Simulation summary

Q: What does TPSS give for Hf3Se8Zr (space group #115) (remark: doubtful: the gap is so narrow that the bands may be inverted)?
A: The electron effective mass m* is 0.46 m0.

Task: estimate the GGA-PBEsol result for Si2TiZr (space group #26).
Answer: mean atomic volume 16.0 A^3/atom

Task: estimate the GGA-PBE result for AgGeLiS3 (space group #4).
Answer: electron effective mass m* 0.32 m0

Task: estimate the GGA-PBEsol result for anti-NiAs-type niobium(III) nitride (+2.4% uniaxial strain along [0001], other dimensions held) (remark: without LO-TO splitting).
Answer: top zone-centre optical mode 627 cm⁻¹

Measurements on unstrained Se (P3121) find a volume of 26.10 Å³/atom (diffraction).
Q: What does PBE+D3(BJ) give for Se (space group P3121) (-3% biaxial strain in the (0001) plane)?
A: The mean atomic volume is 23.4 A^3/atom.

Q: What does GGA-PBEsol give for CdSe2Zn (space group #186) (+3% biaxial strain in the (0001) plane)?
A: The mean atomic volume is 26.2 A^3/atom.

Q: What does GGA-PBEsol give for Li3NbS4 (space group #215)?
A: The mean atomic volume is 27.1 A^3/atom.

Q: What does GGA-PBE give for BiGaGeS4 (space group #119)?
A: The formation energy per atom is -0.20 eV/atom.